DFT results

Q: What does DFT (PBE) give for O5 Ta1 V1 [P2_1/m] (+1% equibiaxial strain in (100))?
A: The lattice constant a is 3.939 Å, the lattice constant b is 3.783 Å, the lattice constant c is 12.62 Å, the density is 5.508 g/cm³, the mean distance to the nearest neighbour is 1.816 Å and the shortest distance from V to its first shell of neighbours is 1.606 Å.

Task: estimate the DFT (PBE) result for Cd1 Se1 Te1 Zn1 [R3m].
Answer: lattice constant a 4.377 Å, lattice constant c 21.40 Å, density 5.392 g/cm³ and mean distance to the nearest neighbour 2.581 Å

Task: estimate the DFT (PBEsol) result for I8 In1 Mg2 Tl1 [Cmmm].
Answer: lattice constant a 9.949 Å, lattice constant b 10.20 Å, lattice constant c 9.033 Å, density 5.010 g/cm³ and mean distance to the nearest neighbour 2.950 Å

Q: What does DFT (PBEsol) give for Cs2IrCl6 [Fm-3m]?
A: The lattice constant a is 10.11 Å, the density is 4.309 g/cm³ and the mean distance to the nearest neighbour is 2.600 Å.
Experiment gives it a = 10.212 Å.

Q: What does DFT (PBE) give for Al3 Ru2 Ti3 [Pmm2] (under uniaxial strain of +1.6% in the [100] direction)?
A: The lattice constant a is 3.227 Å, the lattice constant b is 4.324 Å, the lattice constant c is 8.666 Å, the density is 5.859 g/cm³, the mean distance to the nearest neighbour is 2.629 Å and the shortest distance from Al to its first shell of neighbours is 2.553 Å.

Task: estimate the DFT (PBEsol) result for wurtzite CdS.
Answer: lattice constant a 4.130 Å, lattice constant c 6.721 Å, density 4.833 g/cm³, mean distance to the nearest neighbour 2.525 Å, shortest distance from S to its first shell of neighbours 2.525 Å and longest distance from S to its first shell of neighbours 2.530 Å
In experiments on it, a = 4.137 Å (hexagonal) and the density is 4.82 g/cm³ (greenockite, hexagonal).

Q: What does DFT (PBEsol) give for FeCo4Ni3 [P3m1]?
A: The lattice constant a is 2.452 Å, the lattice constant c is 16.05 Å, the density is 9.292 g/cm³, the mean distance to the nearest neighbour is 2.435 Å, the shortest distance from Ni to its first shell of neighbours is 2.434 Å and the longest distance from Ni to its first shell of neighbours is 2.474 Å.

Task: estimate the r2SCAN meta-GGA result for Au5CuSn6 [P-3m1] (+1.6% biaxial strain in the (0001) plane).
Answer: lattice constant a 4.394 Å, lattice constant c 16.28 Å, density 10.74 g/cm³, mean distance to the nearest neighbour 2.768 Å, shortest distance from Au to its first shell of neighbours 2.562 Å and longest distance from Au to its first shell of neighbours 2.904 Å

Task: estimate the r2SCAN meta-GGA result for Ga1 In2 P1 Sb2 [I-4m2] (under uniaxial strain of -1% in the [001] direction).
Answer: lattice constant a 4.395 Å, lattice constant c 18.43 Å, density 5.352 g/cm³, mean distance to the nearest neighbour 2.630 Å, shortest distance from Sb to its first shell of neighbours 2.656 Å and longest distance from Sb to its first shell of neighbours 2.791 Å

Q: What does r2SCAN meta-GGA give for HfNb3O8 [Immm]?
A: The lattice constant a is 6.056 Å, the lattice constant b is 6.815 Å, the lattice constant c is 6.966 Å, the density is 6.761 g/cm³ and the mean distance to the nearest neighbour is 2.022 Å.

Task: estimate the DFT (PBEsol) result for AgInSe2 [P4/nmm] (-1.5% biaxial strain in the (001) plane).
Answer: lattice constant a 3.854 Å, lattice constant c 11.80 Å, density 7.212 g/cm³, mean distance to the nearest neighbour 2.718 Å, shortest distance from In to its first shell of neighbours 2.694 Å and longest distance from In to its first shell of neighbours 3.067 Å
Measurements on unstrained AgInSe2 (chalcopyrite, I-42d) find a density of 5.81 g/cm³ (X-ray).

Task: estimate the DFT (PBE) result for ZrTa2Mn3Si6 [Immm].
Answer: lattice constant a 5.080 Å, lattice constant b 7.731 Å and lattice constant c 16.87 Å